[DFT-HSE06] MgAl2SnO6 (space group R3): electronic permittivity = 3.33, refractive index = 1.83, birefringence = 0.037, reflectance below the gap = 0.085, electronic polarisability = 10.1 Å³ per formula unit
[DFT-HSE06] Cu8Fe2O21P4 (space group C2, monoclinic): electronic permittivity = 3.59, refractive index = 1.89, birefringence = 0.035, reflectance below the gap = 0.096, electronic polarisability = 45.9 Å³ per formula unit
[r2SCAN+U and HSE06] Mn3CeBa4O12 (space group R-3m, rhombohedral): electronic permittivity = 5.00, ionic permittivity = 18.3, refractive index = 2.24, birefringence = 0.201, reflectance below the gap = 0.146, electronic polarisability = 38.3 Å³ per formula unit
[DFT-r2SCAN] HgMgS2 (space group I-42d, tetragonal): electronic permittivity = 5.51, ionic permittivity = 6.36, refractive index = 2.35, birefringence = 0.017, reflectance below the gap = 0.162, electronic polarisability = 13.9 Å³ per formula unit
[DFT-r2SCAN] tetragonal sodium thiophosphate (space group P-421c, tetragonal): electronic permittivity = 3.86, ionic permittivity = 5.73, refractive index = 1.96, birefringence = 0.012, reflectance below the gap = 0.106, electronic polarisability = 19.9 Å³ per formula unit
[r2SCAN+U and HSE06] AgNiInF6 (space group P-31c): electronic permittivity = 2.31, ionic permittivity = 3.49, refractive index = 1.52, birefringence = 0.047, reflectance below the gap = 0.043, electronic polarisability = 9.46 Å³ per formula unit
[DFT-HSE06] Ga2CuAsTe2 (space group I-4m2, tetragonal): electronic permittivity = 10.3, refractive index = 3.21, birefringence = 0.070, reflectance below the gap = 0.276, electronic polarisability = 27.5 Å³ per formula unit
[r2SCAN+U and HSE06] Zn2CrV3O8 (space group R-3): electronic permittivity = 4.50, ionic permittivity = 6.69, refractive index = 2.12, birefringence = 0.040, reflectance below the gap = 0.129, electronic polarisability = 19.0 Å³ per formula unit
[DFT-HSE06] zinc borate phosphate (space group Cm, monoclinic): electronic permittivity = 2.94, refractive index = 1.72, birefringence = 0.021, reflectance below the gap = 0.069, electronic polarisability = 12.3 Å³ per formula unit
[r2SCAN and r2SCAN+rVV10] Mg2SnSiAs4 (space group I-4): electronic permittivity = 9.18, ionic permittivity = 2.31, refractive index = 3.03, birefringence = 0.107, reflectance below the gap = 0.254, electronic polarisability = 35.3 Å³ per formula unit
[DFT-r2SCAN] AuNa2As (space group Cmcm, orthorhombic): electronic permittivity = 12.3, ionic permittivity = 8.61, refractive index = 3.51, birefringence = 1.874, reflectance below the gap = 0.310, electronic polarisability = 16.9 Å³ per formula unit
[r2SCAN+U and HSE06] MoO5S (space group P-1, triclinic): electronic permittivity = 5.11, ionic permittivity = 4.55, refractive index = 2.26, birefringence = 1.229, reflectance below the gap = 0.149, electronic polarisability = 12.1 Å³ per formula unit
[DFT-r2SCAN] Sn3PO4F3 (space group R3, rhombohedral): electronic permittivity = 3.37, ionic permittivity = 12.6, refractive index = 1.84, birefringence = 0.005, reflectance below the gap = 0.087, electronic polarisability = 20.2 Å³ per formula unit; vs lab value: size of the birefringence = 0.027 (at 546 nm, polarizing microscope with Berek compensator)
[r2SCAN and r2SCAN+rVV10] Ge2TeSe (space group R3m): electronic permittivity = 15.7, ionic permittivity = 7.00, refractive index = 3.97, birefringence = 0.423, reflectance below the gap = 0.357, electronic polarisability = 21.3 Å³ per formula unit
[r2SCAN and PBEsol+U] Li2CoSnS4 (space group Pc): electronic permittivity = 5.65, ionic permittivity = 2.31, refractive index = 2.38, birefringence = 0.074, reflectance below the gap = 0.166, electronic polarisability = 24.6 Å³ per formula unit
[DFT-HSE06] SrZrSi2O7 (space group P21/c): electronic permittivity = 2.96, refractive index = 1.72, birefringence = 0.010, reflectance below the gap = 0.070, electronic polarisability = 13.9 Å³ per formula unit